{"formula": "Fe1 Mn1 Pd2", "sg": "P4/mmm", "xc": "DFT (PBE)", "remark": "not the ground state", "volume [Å³ per atom]": 14.5}
{"formula": "BaSrCoNiO5", "sg": "Pmmm", "case": "at 6 GPa", "xc": "DFT (PBE)", "volume [Å³ per atom]": 12.5}
{"formula": "Ge7 Si1", "sg": "Pmm2", "xc": "Tersoff (force field)", "volume [Å³ per atom]": 22.3}
{"formula": "rhombohedral potassium niobium oxide", "sg": "R3m", "xc": "DFT (PBE)", "volume [Å³ per atom]": 13.4, "experiment": "KNbO3 (P4mm): volume = 12.98 Å³/atom (diffraction)"}
{"formula": "K2 Nb1 O6 Ta1", "sg": "Pm", "case": "-4.5% biaxial strain parallel to (001)", "xc": "PET-MAD-S 1.6+D3(BJ) (machine-learned potential)", "volume [Å³ per atom]": 13.0}
{"formula": "Hg5 S3 Se2", "sg": "I-4m2", "xc": "PET-OMAD-S (machine-learned potential)", "volume [Å³ per atom]": 26.7}
{"formula": "GaAl3O6", "sg": "Cm", "case": "+1.5% biaxial strain in the (001) plane", "xc": "DFT (PBEsol)", "volume [Å³ per atom]": 10.0}
{"formula": "Ga4Br7", "sg": "R-3m", "xc": "DFT (r2SCAN)", "volume [Å³ per atom]": 32.0}
{"formula": "Cu3 Ni1", "sg": "I4/mmm", "case": "-1% axial strain in the [100] direction", "xc": "MEAM (force field)", "volume [Å³ per atom]": 11.6}
{"formula": "MgZnGeO4", "sg": "Imma", "xc": "rigid-ion Morse (force field)", "volume [Å³ per atom]": 10.3}
{"formula": "Hf1 O8 Sn1 V2", "sg": "I-42m", "xc": "PBE+U", "volume [Å³ per atom]": 10.7}
{"formula": "P2 Pb1 Zn2", "sg": "P-4m2", "xc": "DFT (PBE)", "volume [Å³ per atom]": 20.1}
{"formula": "Ca1 Cr4 Ni3 O12", "sg": "Im-3", "xc": "PBE+U", "volume [Å³ per atom]": 10.1}
{"formula": "NiCu", "sg": "Pm-3m", "xc": "revPBE", "volume [Å³ per atom]": 11.7}
{"formula": "Cr2Nb2C3Si", "sg": "P3m1", "xc": "DFT-LDA", "volume [Å³ per atom]": 10.6}
{"formula": "La1 O9 Ta3", "sg": "C2/m", "xc": "DFT (PBEsol)", "volume [Å³ per atom]": 14.0, "experiment": "La1 O9 Ta3 (Pnma): volume = 12.11 Å³/atom (diffraction)"}
{"formula": "Au3 In1 O2", "sg": "Pmma", "xc": "DFT (PBE)", "volume [Å³ per atom]": 20.1}
{"formula": "CoPtNi2Si4", "sg": "Pm", "case": "-1% biaxial strain in the (001) plane", "xc": "DFT (PBEsol)", "volume [Å³ per atom]": 12.3}
{"formula": "tetragonal hafnium dioxide", "xc": "DFT-LDA", "volume [Å³ per atom]": 10.6, "experiment": "HfO2 (P21/c): volume = 11.53 Å³/atom (diffraction)"}
{"formula": "Ge3 Si2", "sg": "R3m", "xc": "PET-OMat-S (machine-learned potential)", "volume [Å³ per atom]": 22.3}
{"formula": "Mg1 O3 Sn2", "sg": "P4/nmm", "case": "-0.75% biaxial strain parallel to (001)", "xc": "rev-vdW-DF2", "volume [Å³ per atom]": 17.5}
{"formula": "Cd2SeSO8", "sg": "Amm2", "case": "+1.6% biaxial strain in the (001) plane", "xc": "DFT (PBE)", "volume [Å³ per atom]": 14.8}
{"formula": "rock-salt zirconium mononitride", "xc": "DFT (r2SCAN)", "volume [Å³ per atom]": 12.1, "experiment": "volume = 11.99 Å³/atom (diffraction)"}
{"formula": "Cu1 S1 Se1 V1", "sg": "Pmm2", "case": "+1% biaxial strain parallel to (001)", "xc": "PET-OMat-S (machine-learned potential)", "volume [Å³ per atom]": 20.5}